Task: estimate the DFT-LDA result for monoclinic MgCd5S3Te3 (space group Pm).
Answer: calculated direct band gap 0.425 eV

Task: estimate the r2SCAN meta-GGA result for monoclinic Pt6Si5 (space group P2_1/m) (under uniaxial strain of -3% in the [010] direction).
Answer: distance from Pt to its farthest first-shell neighbor 3.017 Å and mean strain normal to the load axis 1.027 %

Q: What does DFT (PBE) give for hexagonal AlB3Sb4 (space group P-6m2)?
A: The calculated E_gap is 0.0 eV.

Q: What does DFT (PBEsol) give for tetragonal AgGeAs (space group P4_2/mmc)?
A: The crystallographic density D_x is 6.449 g/cm³, the average distance from each atom to its closest neighbor is 2.547 Å, the lattice parameter a is 4.896 Å, the c is 5.487 Å and the mean bond length between the Ge site and its 4 nearest neighbours is 2.775 Å.

Q: What does HSE06 hybrid DFT give for a 2D sheet of HfZrTe2Se2 (remark: doubtful: the step to a band edge, which was taken from another method's bands, may not hold here)?
A: The calculated E_gap is 0.3 eV.

Task: estimate the PBE+SOC result for monoclinic CSi7 (space group Cm).
Answer: density of states within about 0.2 eV of the Fermi energy 0.058 states/eV per atom

Q: What does DFT-LDA give for monoclinic Cs4PbSnSe6 (space group Cm) ((001) plane strained biaxially by +2%)?
A: The total energy per atom referenced to zero strain is 2.506 meV/atom and the mean biaxial stress (tension positive) is 0.515 GPa.

Task: estimate the RPBE result for hexagonal WMoBi2Cl2 (space group P-6m2).
Answer: calculated E_gap 0.0 eV

Q: What does PBE+D3(BJ) give for trigonal Ga4TeSeS2 (space group P3m1) (remark: doubtful: the gap is so narrow that the bands may be crossed or inverted)?
A: The calculated E_gap is 0.1 eV.

Task: estimate the PBE+U result for Gd2Fe14Zn3C2 (space group C2/m).
Answer: highest spin moment of any atom 7.020 μ_B

Task: estimate the DFT (PBEsol) result for beta′-ZnAg (space group Pm-3m).
Answer: bulk modulus 117 GPa

Q: What does SevenNet-l3i5 (machine-learned potential) give for orthorhombic HfZr2O6 (space group Immm)?
A: The V/N is 11 Å³/atom.

Q: What does r²SCAN+rVV10 give for face-centered cubic elemental ruthenium?
A: The second-order elastic constant C44 is 261.8 GPa, the ν_VRH is 0.259, the longitudinal sound velocity v_l (polycrystalline) is 6.971 km s⁻¹, the transverse acoustic velocity v_T in polycrystalline form is 3.977 km s⁻¹ and the Debye temperature Θ_D from the average sound velocity is 552.2 K.
In the lab, Ru (hcp, P63/mmc) shows a Poisson's ratio of 0.25 (298 K, annealed), a longitudinal speed of sound of 6534 m/s and a transverse speed of sound of 3740 m/s, or 3.74 km/s. In the lab, Ru (hexagonal, P63/mmc) shows a Debye temperature of 600 K.

Task: estimate the MACE-MPA-0 (machine-learned potential) result for monoclinic CrCoNi2B4 (space group Pm) ((001) plane strained biaxially by -1.5%).
Answer: V/N 8 Å³/atom

Task: estimate the revPBE result for orthorhombic In2Ga3P4As (space group Imm2) ((010) plane strained biaxially by +0.8%).
Answer: effective mass of electrons 0.06 mₑ

Task: estimate the DFT (PBE) result for tetragonal AgSe3 (space group P4/mmm).
Answer: density of states within about 0.2 eV of the Fermi energy 0.430 states/eV per atom and average v_F 10.82 10⁵ m/s

Q: What does DFT-LDA give for tetragonal Ga3AlN4 (space group P-4m2)?
A: The lowest zone-centre optic mode frequency (negative when imaginary) is 152.6 1/cm.

Task: estimate the DFT (PBE) result for orthorhombic CdHg4SSe4 (space group Imm2).
Answer: E_form -0.3 eV per atom

Task: estimate the PBEsol+D3(BJ) result for rhombohedral indium triphosphide (space group R-3m) (at 2 GPa).
Answer: calculated E_gap 0.0 eV

Task: estimate the revPBE result for rock-salt ZrN (space group Fm-3m).
Answer: density of states within about 0.2 eV of the Fermi energy 0.347 states/eV per atom, average v_F 9.852 10⁵ m/s, G_H 147.4 GPa, polycrystalline Young's modulus (Hill) 367.5 GPa, second-order elastic constant C11 509.8 GPa and second-order elastic constant C12 107.4 GPa
Experimentally, it has a shear modulus of 159 GPa (NaCl type), a Young's modulus of 510 GPa (fcc), a C11 of 471 GPa (rock salt) and a C12 of 88 GPa (rock salt).

Q: What does optB88-vdW give for tetragonal LuNi2Si2 (space group I4/mmm) ((001) plane strained biaxially by -3%)?
A: The lowest zone-centre optic mode frequency (negative when imaginary) is 97.54 1/cm.

Task: estimate the GFN1-xTB (tight binding) result for tetragonal Ge9Si (space group I-4m2) ([100]–[001] shear strain: +0.75%) (remark: without LO-TO splitting).
Answer: ω_max(Γ) 312 1/cm

Q: What does DFT (PBE) give for tetragonal TaNbRu2 (space group P4/mmm) ((100) plane strained biaxially by -1.5%)?
A: The density of states within about 0.2 eV of the Fermi energy is 0.908 states/eV per atom.

Q: What does r2SCAN meta-GGA give for monoclinic Al5P4As (space group Cm)?
A: The mean bond length between the Al site and its 4 nearest neighbours is 2.387 Å.

Task: estimate the non-SCC DFTB (tight binding) result for SiO2 (space group P213) (+2.4% uniaxial strain along [110]) (remark: doubtful).
Answer: V/N 14 Å³/atom
When unstrained SiO2 (P213) is measured, the volume is 15.29 Å³/atom (diffraction).

Task: estimate the PW91 result for tetragonal Hf2ZrTiO8 (space group P-42m) ((001) plane strained biaxially by -2.4%) (remark: doubtful).
Answer: orientationally averaged effective hole mass (harmonic average) 2.442 mₑ

Task: estimate the PET-MAD-S 1.6 (machine-learned potential) result for AlRuN2 (space group R-3m).
Answer: lowest zone-centre optic mode frequency (negative when imaginary) 149.8 1/cm

Q: What does rev-vdW-DF2 give for Sn3GeSe4 (space group Pm) (-1% biaxial strain in the (001) plane) (remark: doubtful)?
A: The effective mass of electrons is 0.20 mₑ.

Q: What does PBE0@PBE give for willemite-II trisilicon tetranitride (space group I-43d) (at 16 GPa)?
A: The calculated direct band gap is 6.609 eV.
In the lab, Si3N4 (γ, spinel, Fd-3m) at ambient pressure shows a band gap of 5.05 eV.

Task: estimate the r2SCAN meta-GGA result for orthorhombic Y2PF3 (space group Cmmm).
Answer: V/N 24 Å³/atom

Task: estimate the rev-vdW-DF2 result for IrPt3 (space group P4/mmm) (+3.6% shear strain between [100] and [001]).
Answer: density of states within about 0.2 eV of the Fermi energy 1.635 states/eV per atom, total energy per atom referenced to zero strain 7.274 meV/atom and τ_shear 4.296 GPa

Task: estimate the PBE0@PBE result for trigonal In2SeS (space group P3m1).
Answer: calculated direct band gap 1.830 eV